Simulation summary

F6YZr (Fm-3m, cubic) | DFT-r2SCAN | atomic volume 19.7 Å³/atom
Cd2Hg3STe4 (Cm, monoclinic) | mBJ | orientationally averaged effective hole mass (harmonic average) 0.162 m_0
CsI3Zn (Cmc2_1, orthorhombic) | DFT-PBEsol | bulk elastic modulus 7 GPa
AlInLa2Mg4O2 (I4/mmm, tetragonal) | MACE-MPA-0 (machine-learned potential) | atomic volume 20.0 Å³/atom
CdSnTe4Zn2 (I-4, tetragonal) | DFT-HSE06 | electron effective mass 0.22 m_0
scheelite LuO4V | DFT (LDA) | theoretical minimum direct band gap 2.479 eV [experiment: LuO4V (I41/amd): optical gap = 3.76 eV (at an unstated temperature, by optical absorption, on a single crystal)]
As4Ga3In (P3m1, trigonal) | DFT-HSE06 | theoretical energy gap 0.79 eV [experiment: In0.25Ga0.75As (alloy, F-43m): band gap = 1.18 eV (film, strained on GaAs, optical measurement)]
In2AlP2As (P3m1) | GFN1-xTB (tight binding) | arithmetic mean of the Voigt and Reuss shear moduli 21.56 GPa | Young's modulus (Voigt–Reuss–Hill average) 58.16 GPa | elastic stiffness constant C11 101.2 GPa | elastic stiffness constant C12 53.36 GPa | elastic stiffness constant C13 44.16 GPa | elastic stiffness constant C33 93.60 GPa
Al4As4SZn (R3m, rhombohedral) | PET-OMat-S (machine-learned potential) | elastic stiffness constant C44 34.11 GPa | VRH Poisson's ratio 0.257 | longitudinal wave speed cL in a polycrystal 5.653 km s⁻¹ | transverse acoustic velocity vT in polycrystalline form 3.234 km s⁻¹ | θD from elastic constants 376.4 K
C2N2NiSSe (Cm, monoclinic) | DFT-r2SCAN | magnetization M 0.29 μB per atom
NaLiTiTeO6 (R3) | QSGW | theoretical energy gap 6.44 eV
Ti2Cr (Cmcm) | SevenNet-l3i5 (machine-learned potential) (remark: without LO-TO splitting) | top zone-centre optical mode 253 cm-1